crystal, space group, case, method, remark, result, experiment
cubic lead hafnate, "Pm-3m, No. 221", relaxed from Pmmm, PBE, -, volume 14 Å³/atom, PbHfO3 (Pbam): volume 13.97 Å³/atom (diffraction)
inverse perovskite La3InN, -, "-3% biaxial strain parallel to (001), zero out-of-plane strain", r2SCAN, without LO-TO splitting, top zone-centre optical mode 346 cm⁻¹, -
LuYOsMg, "F-43m, No. 216", -, r2SCAN, -, heat of formation -0.2 eV atom⁻¹, -
Sc4IrPtGa2, "R-3m, No. 166", under biaxial strain of -0.8% in the (0001) plane, PBE, -, average DOS within approximately ±0.2 eV of the Fermi level 0.484 states/eV per atom, -
Ge3Si3N8, P-6, -, PBEsol, without LO-TO splitting, top zone-centre optical mode 977 cm⁻¹, -
wurtzite BAs, P63mc, -, GFN1-xTB (tight binding), -, volume 13 Å³/atom, BAs (F-43m): volume 13.63 Å³/atom (diffraction)
Ga2SbAs, "Pmm2, No. 25", under biaxial strain of +2% in the (001) plane, MACE-MPA-0 (machine-learned potential), -, volume 27 Å³/atom, -
Cd4MgS3Te2, I4mm, -, LDA, -, volume 22 Å³/atom, -
WNbSi4, "P4/mmm, No. 123", -, optB86b-vdW, -, calculated energy band gap 0.0 eV, -
lanthanum hexaboride, "Pm-3m, No. 221", -, PBEsol, without LO-TO splitting, top zone-centre optical mode 1294 cm⁻¹, "highest zone-centre phonon 1262 cm⁻¹ (single crystal, A1g mode, highest of the Raman-active modes, Raman scattering)"
PbZnSnSe4, "I-4, No. 82", -2% axial strain in the [001] direction, HSE06@PBE, -, calculated energy band gap 1.1 eV, -
MoPt2, Immm, +3% shear strain between [001] and [010], EAM (force field), -, strain energy Es 2.284 meV/atom; shear stress 1.588 GPa, -
Mn3FePt12, "P4/mmm, No. 123", -, PBEsol, -, calculated energy band gap 0.0 eV, -
YBiH2O4, "Pm, No. 6", -, PBE, doubtful: it includes the strain energy of another functional's geometry, heat of formation -1.9 eV atom⁻¹, -
B2NP, Cm, -, GFN1-xTB (tight binding), without LO-TO splitting, top zone-centre optical mode 1019 cm⁻¹, -
Ti2CoCu, "P4/mmm, No. 123", under biaxial strain of -2% in the (100) plane, PBE, -, net spin moment 0.1 μB per atom, -
TaNbRu2, "P4/mmm, No. 123", under biaxial strain of +2.25% in the (001) plane, PBEsol, doubtful, strain energy Es 15.06 meV/atom, -
Ba2Hf2N3Cl3, "P-4m2, No. 115", -, PET-MAD-S 1.6 (machine-learned potential), without LO-TO splitting, top zone-centre optical mode 889 cm⁻¹, -
indium gallium zinc oxide, "Imma, No. 74", -, PBE, -, calculated energy band gap 1.5 eV, ZnInGaO4 (R-3m): band gap 3.5 eV (single crystal)
ZrTaTi6Si8, Pmm2, at 12 GPa, PBEsol, -, calculated energy band gap 0.0 eV, -
Li4BaN2, I41/amd, +1% biaxial strain in the (110) plane, PBEsol, -, ε⊥ (normal to the (110) plane) -0.982 %, -
Nb4CoS8, "P63/mmc, No. 194", -, PBE, -, average DOS within approximately ±0.4 eV of the Fermi level 0.450 states/eV per atom, -
SrGeP2, "P3m1, No. 156", -, PET-OMat-S (machine-learned potential), -, softest optical mode frequency at q = 0 (negative if unstable) 28.58 cm⁻¹, -
wurtzite indium(III) antimonide, -, +0.8% axial strain in the [1-100] direction, PBE, -, lattice parameter a 4.705 Å; lattice parameter c 7.691 Å; crystal density 5.359 g/cm³; average nearest-neighbor distance ⟨dNN⟩ 2.873 Å; minimum first-shell distance around Sb 2.873 Å; longest Sb–neighbour distance in the first coordination sphere 2.882 Å, "InSb (P63mc): a = 4.571, c = 7.522 Å (nanostructure, X-ray diffraction); unstrained InSb (cubic, F-43m): density 5.775 g/cm³ (300 K)"
Cu2GaAlO4, "P-3m1, No. 164", -, SevenNet-l3i5 (machine-learned potential), -, elastic constant C44 32.47 GPa, -
dimolybdenum nitride, "P-3m1, No. 164", -, PBEsol, -, crystal density 9.573 g/cm³; average nearest-neighbor distance ⟨dNN⟩ 2.126 Å; lattice parameter a 2.844 Å; lattice parameter c 5.099 Å; average of the 3 shortest interatomic distances from the Mo site 2.126 Å, Mo2N (phase not stated): density 9.46 g/cm³
Ga3SbN4, "Amm2, No. 38", -, MACE-MPA-0 (machine-learned potential), -, softest optical mode frequency at q = 0 (negative if unstable) 23.38 cm⁻¹, -
Al2AsP, "P-4m2, No. 115", -, PBE, -, softest optical mode frequency at q = 0 (negative if unstable) 122.1 cm⁻¹; average ε∞ 8.743; zero-frequency electronic refractive index (directional average) 2.957, -
Li2BiNbO6, "R3, No. 146", under biaxial strain of -1% in the (0001) plane, PBEsol, -, strain energy Es 1.701 meV/atom; average of the two in-plane principal stresses (tension taken as positive) -2.127 GPa, -
scheelite-type AgTcO4, I41/a, at 3 GPa, PBE, -, hole conductivity effective mass (directional harmonic mean) 2.078 m_0, -
BiSb3Se6, -, "free-standing 2D crystal, ε_biax = +0.75% in plane", HSE06@PBE, -, ionisation energy 5.8 eV, -
TaWS2Se2, "P-6m2, No. 187", -, r2SCAN, -, average DOS within approximately ±0.2 eV of the Fermi level 0.420 states/eV per atom, -